Formula; Symmetry; Functional; Formation enthalpy [eV per atom]; expt.
Bi2GeTe4; R-3m; rev-vdW-DF2; -0.18; formation enthalpy -149.8 kJ/mol (powder, 298 K, EMF of concentration cells)
BeTi6Te2; P-62m; r2SCAN; -0.46; -
Ir2La2I; R-3m; r2SCAN+rVV10; -1.09; -
Bi3NaO4I2; Cm; HSE06; -1.16; -
SnCaBa; P4/nmm; r2SCAN+rVV10; -0.83; -
LaYO2I2; P4mm; r2SCAN+D4; -3.05; -
CdRb6Br8F32; P222; r2SCAN+rVV10; -1.67; -
YPaPoO6; C2/m; r2SCAN; -3.01; -
Zr2HS3Br3; Cm; r2SCAN+rVV10; -1.43; -
CuRu2Ti3Sb3; Imm2; r2SCAN; -0.57; -
NdTiGe; P4/nmm; r2SCAN; -0.75; -
K2MgTe2; Ibam; r2SCAN+rVV10; -1.23; -
BiRhSc; F-43m; r2SCAN+rVV10; -0.79; -
AuK5As2; P6_3/mmc; r2SCAN+rVV10; -0.55; -
Cs2S2O3·H2O; C2/m; r2SCAN+rVV10; -1.54; -
V2AgO6; P-1; r2SCAN+rVV10; -2.02; -
ordered Ga0.5Al0.5N; P-4m2; HSE06; -1.01; -
orthorhombic perovskite cesium calcium iodide; -; r2SCAN+rVV10; -1.84; -
Mo4PdP5; P63/mmc; r2SCAN; -0.52; -
Pb3TlS4; Cmmm; r2SCAN; -0.55; -
thallium(I) sulfide; P31m; r2SCAN+rVV10; -0.42; Tl2S (R-3): formation enthalpy -97.1 kJ/mol (298 K)
BiBr2Cl; Cmcm; HSE06+D3; -0.86; -
CsCu6P2; P4/mmm; r2SCAN+rVV10; -0.18; -
Th3Sb2Te; P4/mmm; r2SCAN; -1.05; -
ScOF; Pmn21; r2SCAN; -4.01; -
Pd3Y4La; P4/mmm; r2SCAN; -0.64; -
sodium tetrafluoroaluminate; Cmcm; r2SCAN; -3.60; -
Hg2IF3; P3m1; r2SCAN+D4; -1.23; -
thallium indium diselenide; R-3m; r2SCAN+rVV10; -0.65; -
TlAs; F-43m; r2SCAN; 0.06; -
NaK3P2O6F2; P-3m1; HSE06; -2.50; -
Zn4CuPS3; P3m1; HSE06; -0.69; -